DFT results

compound, space group, system, method, remark, top zone-centre optical mode [cm-1], measured
chalcopyrite LiGaTe2, I-42d, at 0.5 GPa, PET-OMAD-S (machine-learned potential), without LO-TO splitting, 342, LiGaTe2 (I-42d) at ambient pressure: highest zone-centre phonon 340 cm⁻¹ (Raman and infrared spectra)
CdCuSi, P6_3/mmc, -, PET-MAD-S 1.6 (machine-learned potential), without LO-TO splitting, 318, -
gamma-MgAgSb, -, at 6 GPa, PET-OMAD-S (machine-learned potential), without LO-TO splitting, 213, -
ScAlN2, P-4m2, (001) in-plane biaxial strain of -2.4%, DFT (PBE), without LO-TO splitting, 672, -
zinc-blende AlAs, F-43m, -, DFT (PBEsol), without LO-TO splitting, 353, "highest zone-centre phonon 363 cm⁻¹ (zinc blende, Raman)"
rock-salt RbI, -, -, PET-OMAD-S (machine-learned potential), without LO-TO splitting, 69, "RbI (Fm-3m): highest zone-centre phonon 76 cm⁻¹ (film, far-infrared transmission)"
NiAs-type SnCu, P63/mmc, -, SevenNet-l3i5 (machine-learned potential), without LO-TO splitting, 199, -
ZrCoAs, F-43m, -, DFT-LDA, without LO-TO splitting, 263, -
Mg3Sb2, P-3m1, -0.5% uniaxial strain parallel to [11-20], r2SCAN meta-GGA, without LO-TO splitting, 252, -
AuCu3-type Pd3Mg, -, -, DFT (PBEsol), without LO-TO splitting, 268, -
VWCN, P3m1, -, DFT (PBEsol), without LO-TO splitting, 732, -
α-Li2O, -, (001) in-plane biaxial strain of +1%, DFT (PBEsol), without LO-TO splitting, 537, "unstrained Li2O (antifluorite, Fm-3m): highest zone-centre phonon 520 cm⁻¹ (powder, Raman spectroscopy)"
delafossite AgInO2, R-3m, at 20 GPa, DFT (PBEsol), without LO-TO splitting, 709, "AgInO2 (3-layer polytype, R-3m) at ambient pressure: highest zone-centre phonon 614 cm⁻¹ (powder, Raman)"
YSc2AlN4, Cmmm, -, DFT (PBEsol), without LO-TO splitting, 636, -
CdHgS2, R3m, -, DFT (PBEsol), without LO-TO splitting, 290, -
LiPdGa2, Fm-3m, -, DFT-LDA, without LO-TO splitting, 364, -
ScInN2, P-4m2, -, DFT (PBEsol), without LO-TO splitting, 589, -
B2 TiRu, Pm-3m, "+1% biaxial strain in the (001) plane, other dimensions held", MACE-MPA-0 (machine-learned potential), without LO-TO splitting, 199, -
half-Heusler LiAlSi, -, (110) in-plane biaxial strain of -2%, DFT-LDA, without LO-TO splitting, 413, -
B2 PdCu, Pm-3m, -, MEAM (force field), without LO-TO splitting, 176, -
beta1-Cu3Al, Fm-3m, -, DFT (PBEsol), without LO-TO splitting, 298, -
CdZnSe2, P3m1, -, DFT (PBEsol), without LO-TO splitting, 210, -
zircon-type LaPO4, -, -, PET-OMAD-S (machine-learned potential), without LO-TO splitting, 988, "LaPO4 (P21/c): highest zone-centre phonon 1092 cm⁻¹ (powder, 295 K, infrared absorption)"
RhGa3, Pm-3m, -, PET-OMAD-S (machine-learned potential), without LO-TO splitting, 196, -